Crystal; Space group; Functional; Formation energy [eV per atom]; lab value
low-pressure Mg3BN3; -; r2SCAN meta-GGA; -1.04; -
C15 ZrMo2; Fd-3m; r2SCAN meta-GGA; -0.13; formation enthalpy -17.4 kJ/mol, or -0.06011 eV/atom (powder, high-temperature direct synthesis calorimetry)
trigonal NaMnIO6; P312; r2SCAN+U; -1.23; -
orthorhombic Ag4Sb2O5; Pnna; r2SCAN meta-GGA; -0.75; -
monoclinic SrCu2In2; C2/m; r2SCAN meta-GGA; -0.29; -
Co3Ni13; Amm2; r2SCAN meta-GGA; 0.03; -
tetragonal LaCo2Ge2; I4/mmm; r2SCAN meta-GGA; -0.54; -
orthorhombic In7Te; Cmmm; vdW-DF-cx; 0.00; -
orthorhombic Ni5Al2; Cccm; r2SCAN meta-GGA; -0.36; -
rhombohedral TiVC2; R-3m; r2SCAN meta-GGA; -0.77; -
monoclinic Y2(SeO3)2(SeO4); C2/c; HSE06 hybrid DFT; -1.81; -
ZrNiZn4; Pmma; r2SCAN meta-GGA; -0.28; -